PBE predicts that HgMnSTe (P4/mmm) (under 1.5 GPa pressure) has an a-axis lattice constant of 4.023 Å, a c-axis lattice parameter of 5.773 Å, a density of 7.378 g/cm^3, an average nearest-neighbour interatomic distance of 2.845 Å and an average Mn-site bond length (6 nearest neighbors) of 2.859 Å.

r2SCAN predicts that Co7Pd (Fmmm) (remark: doubtful: it includes the strain energy of another functional's geometry) has an E_f of 0.03 eV atom⁻¹.

PBE predicts that As3CoHf3Ru2 (Amm2) (biaxially strained by +1.5% in the (001) plane) has an electronic density of states near the Fermi level (within about 0.2 eV) of 0.471 states/eV per atom, a strain-induced change in total energy of 6.454 meV atom⁻¹ and an average in-plane normal stress (+ tensile, − compressive) of 4.585 GPa.

PBE predicts that Nb3S6Sr (R3m) has an E_f of -0.97 eV atom⁻¹.

HSE06@PBE predicts that SSe2 (C2) (biaxially strained by -2% in the (001) plane) has a theoretical minimum direct energy gap of 1.461 eV.

PBE gives SiWO4 (Cmmm) a V/N of 9.5 Å3/atom.

PBEsol predicts that AlGaN2 (P-4m2) has an elastic constant C33 of 273.9 GPa and an elastic constant C44 of 164.6 GPa.

PBE predicts that bcc Mg has an electronic density of states near the Fermi level (within about 0.2 eV) of 0.430 states/eV per atom and an energy with respect to the hexagonal close-packed structure of 31.06 meV atom⁻¹.

r2SCAN+rVV10 gives O10Ta3V (Amm2) (biaxially strained by +1.6% in the (001) plane) a V/N of 16.4 Å3/atom.

PET-OMat-S (machine-learned potential) predicts that fluorite H2Hf (Fm-3m) (remark: doubtful: the cell is unstable against strain in DFT) has an elastic constant C11 of 77.63 GPa, an elastic constant C12 of 158.2 GPa and an elastic constant C44 of -18.11 GPa.

r2SCAN+rVV10 gives FeCr2O4 (Fd-3m) (-1% biaxial strain in the (001) plane) a largest atomic spin magnetic moment of 3.208 Bohr magnetons.

In experiments on CV (Fm-3m), the volume is 9.14 Å³/atom (diffraction). GFN1-xTB (tight binding) gives rock salt CV a V/N of 8.8 Å3/atom.

PBE+D3 gives BiS6Sb3 (Cm) a directionally averaged hole effective mass (harmonic mean) of 0.307 m_0.

GFN1-xTB (tight binding) predicts that GeSi (C2/c) (under 1.5 GPa pressure) (remark: doubtful: the gap is so narrow that the bands may be inverted) has a directionally averaged hole effective mass (harmonic mean) of 0.182 m_0.

PBEsol gives Ga2InP3 (I-4m2) (biaxially strained by +1.5% in the (110) plane) an a-axis lattice constant of 3.941 Å, a c-axis lattice parameter of 17.07 Å, a density of 4.351 g/cm^3, an average nearest-neighbour interatomic distance of 2.406 Å, a minimum distance from In to its nearest neighbors of 2.527 Å and a longest In–X distance (X = first-shell neighbor) of 2.527 Å.

When SSe5Sn3 (alloy, P-3m1) is measured, the optical gap is 1.41 eV (300 K, piezoreflectance). rev-vdW-DF2 predicts that SSe5Sn3 (P3m1) has a theoretical minimum direct energy gap of 0.733 eV.